When ThTe4 (P4/nbm, #125) is calculated with r²SCANh, the ΔHf is -0.92 eV atom⁻¹.
We ran an estimate of Ce³⁺'s light (r²SCAN+U ΔSCF and a learned potential's force constants) on CaLuYO4 (Pnma, #62) and found that its estimated Ce³⁺ Stokes shift is 0.36 eV and its est. emission FWHM per band (Ce³⁺ doublet, 300 K) is 256 meV.